DFT results

monoclinic Pt2Ni3Cu(0 0 1) surface (No. 10), 18.7 Å thin film by PET-OMat-S (machine-learned potential) → surface energy 1.52 J/m²
WC-type NbN by PBE → volume per atom 10.9 Å^3/atom [experimental value: volume 10.44 Å³/atom (diffraction)]
chalcopyrite CuAlS2 (No. 122) by PBE → unit-cell edge length a 5.338 Å, unit-cell parameter c 10.55 Å [experimental value: a = 5.323, c = 10.44 Å (chalcopyrite, 298 K)]
4Hb-TaSe2 (No. 194) by r²SCAN+D3(BJ) → density of states N(E) averaged over approximately E_F ± 0.4 eV 0.531 states/eV per atom
K2Au2GeSe4, (010)-cut slab, ca. 10 Å thick, in the ordered crystal's own setting, outermost Se sites occupied by Te by HSE06@PBE → theoretical VBM–CBM gap 2.01 eV
orthorhombic ScVSi2(1 0 0) surface (No. 31), 3.6 Å thin film by PBE → work function φ 4.15 eV
wurtzite InSb(10-10) surface (No. 186), 12.1 Å thin film by HSE06 → CBM depth below vacuum 3.85 eV [experimental value: InSb (phase not stated): electron affinity 4.59 eV (77 K)]
B1 AlN, O substituting for N (O_N), 1 out of 27 by PBE → theoretical maximum bandgap in the neighbourhood of the Fermi energy 4.256 eV, theoretical E_LUMO − E_HOMO 0.000 eV [experimental value: undoped AlN (wurtzite, P63mc): band gap 6.2 eV (300 K, direct)]
tetragonal YBiO4 (No. 141), Pb substituting for Y (Pb_Y), 1 out of 4 by revTPSS → theoretical E_LUMO − E_HOMO 0.000 eV
GeSiCSn (Cm) by PBEsol (remark: doubtful: it includes the strain energy of another functional's geometry) → enthalpy of formation 0.42 eV per atom
trigonal NaAg2Cu3Cl6 (No. 157) by GFN1-xTB (tight binding) → bulk elastic modulus 41 GPa
tetragonal Li2MnCoP2 (No. 115), Zn substituting for Co (Zn_Co), 1 out of 8 by PBEsol (remark: doubtful: it includes the strain energy of another functional's geometry) → ΔE_sub 1.38 eV
CuPt-type Ga2AsSb by PBEsol (remark: doubtful) → density of states N(E) averaged over approximately E_F ± 0.4 eV 0.059 states/eV per atom
trigonal Mo4S5Se3 (No. 156), neutral S-site vacancy (V_S) (site 4 of 5), vs. pure elements, 36 atoms/cell by PET-OMat-S (machine-learned potential) (remark: doubtful: it includes the strain energy of another functional's geometry) → formation energy E_f 2.88 eV
tetragonal PbTiO3 (No. 99), Nb substituting for Ti (Nb_Ti), +2% biaxial strain in the (001) plane, 1/8 doping by PBEsol → unit-cell edge length a 3.952 Å, unit-cell parameter c 4.041 Å, average of the 6 shortest interatomic distances from the doping site 2.007 Å, atomic volume change ΔΩ/Ω_0 0.219 %
trigonal Si2CGe (No. 156), N substituting for C (N_C) (site 2 of 2), 1 out of 8 by PET-MAD-S 1.6 (machine-learned potential) → ΔE_sub 0.27 eV
CsCdBr3 (P63/mmc), (10-10) surface, 20.5 Å film by HSE06@PBE → theoretical VBM–CBM gap 4.06 eV [experimental value: bulk CsCdBr3 (P63/mmc): optical gap 4.1 eV (experimental value quoted from earlier work)]
orthorhombic Ba2CuO3(0 0 1) surface (No. 71), 13.0 Å thin film by PBEsol → surface energy 0.46 J/m²
hexagonal Sc2Al(10-10) surface (No. 194), 12.6 Å thin film by r2SCAN → work function φ 3.69 eV
monoclinic Ga5N2P2As (No. 8), C substituting for N (C_N) (site 1 of 2), 1 out of 6 by r2SCAN → unit-cell edge length a 6.231 Å, lattice constant b 3.598 Å, unit-cell parameter c 15.28 Å, average of the 4 shortest interatomic distances from the doping site 2.068 Å, atomic volume change ΔΩ/Ω_0 -0.270 %
Si5CGe4 (R3m), (11-20) surface, 5.6 Å film by PBEsol → mean nearest-neighbour (NN) spacing 2.260 Å, extent of the slab's atomic coordinates along the surface normal 4.802 Å, smallest interatomic separation 1.593 Å
tetragonal HfZrNbN3(1 1 0) surface (No. 107), 6.7 Å thin film by PBEsol → surface energy 1.66 J/m²
tetragonal YSi2TaO8 (No. 119) by r2SCAN → unit-cell edge length a 6.671 Å, unit-cell parameter c 5.949 Å
monoclinic AlInGa2Sb4 (No. 8) by PBEsol → volume per atom 30.2 Å^3/atom